First-principles data

Sn6Ge3PbSi2 in C2, #5 / PET-OMat-S (machine-learned potential) / energy of formation: 0.1 eV per atom
iron in Cmcm, #63, substitutional cobalt dopant, doped with 12.5% cobalt and biaxially strained by +1.5% in the (10-10) plane / DFT-PBE (remark: doubtful) / lattice constant a: 2.495 Å / lattice constant b: 4.221 Å / lattice constant c: 3.943 Å / mean distance from the doped site to its 12 nearest neighbours: 2.450 Å / change in volume per atom: -0.009 %
MgZn in C2/m / PET-MAD-S 1.6 (machine-learned potential) / energy of formation: -0.1 eV per atom [experimental value: MgZn (phase not stated): formation enthalpy = -17.6 kJ/mol]
KI in Pm-3m, (110) surface, 15.4 Å film / HSEsol / calculated smallest direct gap: 3.928 eV [experimental value: bulk KI (B1 (NaCl-type), Fm-3m): band gap = 6.2 eV]
CuPt-ordered Ga0.5Al0.5As, (11-20) face, film 12.0 angstroms in thickness / MACE-MPA-0 (machine-learned potential) / surface energy: 0.6 J/m²
iron diboride in Pnma, #62, (100) face, film 4.8 angstroms in thickness / vdW-DF-cx (remark: doubtful: it includes the strain energy of another functional's geometry) / surface energy: 3.2 J/m²
Hf4NiP in P4/mcc / optB86b-vdW / calculated band gap: 0.0 eV
gallium phosphide, (110) face, film 9.6 angstroms in thickness / HSE06@PBE / electron affinity: 4.2 eV [experimental value: electron affinity = 3.45 eV (single crystal, (110) face, cleaved surface, approximate preliminary value, photoemission)]
aluminum oxychloride in Pmmn, #59, 2D sheet, 2L / PBEsol+D3 / calculated band gap: 5.8 eV
SnSb2S2Te2 in R3m, #160 / rev-vdW-DF2 / lattice constant a: 4.168 Å / lattice constant c: 39.38 Å / density: 5.731 g/cm³ / mean distance to the nearest neighbour: 2.898 Å / mean spacing of the layers: 13.13 Å
wurtzite SiGe in P63mc, neutral Si interstitial, 48-atom cell, Ge-rich / DFT-PBEsol (remark: doubtful: it includes the strain energy of another functional's geometry) / defect formation energy: 2.6 eV
Pb3CdRh2 in Fmm2, #42 / SCAN / calculated band gap: 0.0 eV
beryllium chloride in P-3m1, #164, 2D sheet, 1L / optB88-vdW / calculated band gap: 5.9 eV
MoPt2-type VPt2 in Immm, (001) surface, 8.4 Å film / r2SCAN+rVV10 (remark: doubtful: it includes the strain energy of another functional's geometry) / surface energy: 2.8 J/m²
Si6Ge5Sn in P1, #1 / DFT-PBE / lattice constant a: 4.015 Å / lattice constant b: 6.960 Å / lattice constant c: 10.59 Å
NbHfS4 in P-3m1, #164, niobium-site tantalum, substitution level 1/4 / PBE+D3(BJ) / lattice constant a: 3.470 Å / lattice constant c: 11.48 Å / mean distance from the doped site to its 6 nearest neighbours: 2.484 Å / change in volume per atom: 0.195 %
D019 Ti3Sn in P63/mmc, (0001) surface, 9.4 Å film / DFT-PBE / density of states within about 0.2 eV of the Fermi level: 1.479 states/eV per atom
AlGaIn2P4 in P3m1, #156, (11-20) face, film 10.1 angstroms in thickness / DFT-PBE / mean distance to the nearest neighbour: 2.427 Å / distance between the film's outermost nuclei: 8.887 Å / shortest distance between two atoms: 2.301 Å
Ge5SiN8 in Pm, neutral Ge vacancy (site 3 of 5), 28-atom cell, from the pure elements / PET-OMat-S (machine-learned potential) / defect formation energy: 8.9 eV
PtSeTe in P3m1, #156, tellurium-site antimony, doped with 11.1% antimony / DFT-r2SCAN (remark: doubtful) / density of states within about 0.4 eV of the Fermi level: 0.265 states/eV per atom
TaZrTe4 in P-3m1, #164, tantalum-site niobium, substitution level 1/4 / rev-vdW-DF2 / density of states within about 0.4 eV of the Fermi level: 0.505 states/eV per atom
antimony trisulfide in P-3m1, #164, 2D sheet, 2L / r2SCAN+D4 / ionization potential: 5.7 eV
ordered W0.5Mo0.5Se2 in Pmma, #51, 2D sheet, 2L / HSE06@PBE / calculated smallest direct gap: 1.791 eV [experimental value: bulk W0.5Mo0.5Se2 (alloy, P63/mmc): smallest direct gap = 1.6 eV (80 K, reflectance)]
AlIn2As2Sb in P3m1, #156, (11-20) face, film 8.7 angstroms in thickness / PBE+D3(BJ) / calculated band gap: 1.0 eV
PdCoGeSi in P2_1, #4, (001) face, film 4.7 angstroms in thickness / DFT-PBE (remark: doubtful: it includes the strain energy of another functional's geometry) / surface energy: 0.9 J/m²
MnP-type iridium monosilicide / DFT-PBEsol / volume: 14 Å³ per atom [experimental value: volume = 13.99 Å³/atom (diffraction)]
orthorhombic PtSi in Pnma / DFT-PBE / density of states within about 0.4 eV of the Fermi level: 0.261 states/eV per atom
Zn2SrBaO2S2 in Amm2, #38, (010) face, film 5.8 angstroms in thickness / HSEsol / ionization potential: 5.5 eV
Hg4ZnTe5 in Cm, neutral Te vacancy (site 3 of 5), 30-atom cell, from the pure elements / PBEsol+D3 (remark: doubtful: it includes the strain energy of another functional's geometry) / defect formation energy: 1.7 eV
BaSiN2 in Cmce, (001) surface, 11.3 Å film / DFT-PBEsol / electron affinity: 1.2 eV
Ga2Ta3 in P4/mbm, #127 / DFT-r2SCAN / density of states within about 0.4 eV of the Fermi level: 0.325 states/eV per atom
AlGaIn2O6 in P-6m2, #187, indium-site lead, substitution level 1/8 / DFT-r2SCAN / calculated widest gap near the Fermi level: 1.415 eV / calculated gap between filled and empty levels: 0.000 eV